crystal & space group & case & theory & theoretical band-gap energy [eV] & experiment \\
\hline
Ga1 In3 P4 & #215 & - & HSEsol & 1.60 & In0.75Ga0.25P (P63mc): band gap 1.6 eV (nanostructure, 10 K, photoluminescence assigned to band-to-band emission) \\
cubic SrTiO3 & Pm-3m & +2.4% uniaxial strain along [111], other dimensions held & DFT (PBE) & 1.69 & unstrained SrTiO3 (perovskite, Pm-3m): band gap 3.25 eV (indirect) \\
Mg1 Se2 Zn1 & #160 & - & HSE06@PBE & 2.65 & - \\
normal spinel Mg2SnO4 & Fd-3m & - & PBE0 & 4.24 & - \\
Hf2 Na1 O6 Sc1 & #121 & at 8 GPa & GLLB-SC & 6.16 & - \\
As2 Be2 Cu1 & #164 & - & r2SCAN meta-GGA & 0.00 & - \\
C2 Nb1 Ta1 & #25 & in the unit cell of TaNbN2 & DFT (PBE) & 0.00 & - \\
Al1 In1 N3 Sc1 & #156 & under biaxial strain of +1% in the (0001) plane, other dimensions fixed & WC & 1.66 & - \\
ScRuP & P-62m & - & DFT (PBE) & 0.00 & - \\
PtNiGe2 & P21/m & - & WC & 0.00 & - \\
MnCoRh6 & P4/mmm & on the lattice of MnCoPt6 & DFT (PBEsol) & 0.00 & - \\
Ni5 Pt1 & #47 & - & DFT-LDA & 0.00 & - \\
C1 Ge1 Si2 & #122 & biaxially strained by -1% in the (001) plane & DFT (PBEsol) & 0.47 & - \\
MgMnOSe & Pm & on the lattice of MgMnOS & DFT (PBE) & 0.00 & - \\
Mg1 O3 Si1 & #8 & - & HSE06@PBE & 3.61 & Mg1 O3 Si1 (enstatite, Pbca): band gap 8.8 eV (300 K, normal-incidence specular reflectance) \\
Al1 Ga1 In2 O6 & #146 & under biaxial strain of +1.5% in the (11-20) plane, other dimensions fixed & PBE+D3 & 1.96 & - \\